First-principles data

Compound & Symmetry & System & Functional & Remark & Result & measured \\
\hline
rock-salt ZrN & Fm-3m & - & LDA & - & volume 11.6 Å³ per atom & volume = 11.99 Å³/atom (diffraction) \\
Nb$_{2}$Ru & P$\bar{3}$m1 & (11$\bar{2}$0) surface, 9.0 Å thick layer & MS-PBEl & doubtful: it includes the strain energy of another functional's geometry & surface energy 2.55 J/m² & - \\
hexagonal BaFeO$_{3}$ & - & neutral missing barium atom (VBa) (site 2 of 2), periodic cell with 30 atoms & r²SCAN & - & mean outward shift of the defect site's first shell of neighbours 0.023 Å; largest shift of a host atom 0.138 Å & - \\
AgPdSi$_{2}$Sr & I$\bar{4}$m2 & barium replacing strontium (BaSr), 1 out of 5 & r²SCAN & - & lattice constant a 4.410 Å; lattice constant c 10.04 Å; mean distance from the doped site to its 16 nearest neighbours 3.365 Å; change in volume per atom 1.590 % & - \\
MgPtO3 & R3c & In substituting for Mg, 1 in 8 & HSE06 & doubtful: the moment doesn't fit the electron count, so bands are partly filled on this k-mesh & calculated widest gap near the Fermi level 2.394 eV; calculated gap between filled and empty levels 0.000 eV; net spin moment of the cell 0.713 μB; largest spin moment on one atom 0.129 μB & - \\
AlZnZr$_{2}$ & I4/mmm & (100) surface, 10.7 Å thick layer & PET-OMat-S (machine-learned potential) & - & surface energy 1.43 J/m² & - \\
SrRhPdP2 & I-4m2 & - & PBEsol & without LO-TO splitting & highest zone-center phonon frequency 333 cm⁻¹ & - \\
Nb$_{4}$Se$_{8}$Sn & F$\bar{4}$3m & (001) surface, 15.8 Å thick layer & PBEsol & - & surface energy 0.32 J/m² & - \\
Pd$_{3}$Se & Cmcm & (100) surface, 11.5 Å thick layer & PBEsol & - & density of states within about 0.2 eV of the Fermi level 0.589 states/eV per atom & - \\
Mg4AgIn5 & P4/mmm & (110) surface, 9.1 Å film & HSE06 & doubtful & density of states within about 0.2 eV of the Fermi level 0.449 states/eV per atom & - \\
Nb7ReRh8 & Fmmm & close pair & r²SCAN & doubtful & interaction energy of the pair (negative for attraction) 0.504 eV & - \\
rhombohedral nickel carbide & - & aluminum replacing nickel (AlNi), 16.7% Al doping & LDA & - & density of states within about 0.4 eV of the Fermi level 0.395 states/eV per atom & - \\
Ga$_{5}$IrSc$_{3}$ & P$\bar{6}$2m & (10$\bar{1}$0) surface, 22.8 Å thick layer & HSE06 & - & calculated band gap 0.00 eV & - \\
CsRbAs3 & Fmmm & - & HSE06 & - & calculated band gap 0.93 eV & - \\
WTi2C2Si & P63/mmc & Ga substituting for Si, 1 in 8 & PBEsol & - & density of states within about 0.4 eV of the Fermi level 0.451 states/eV per atom & - \\
Hf3N & P6322 & - & HSE12 & - & density of states within about 0.4 eV of the Fermi level 0.221 states/eV per atom & - \\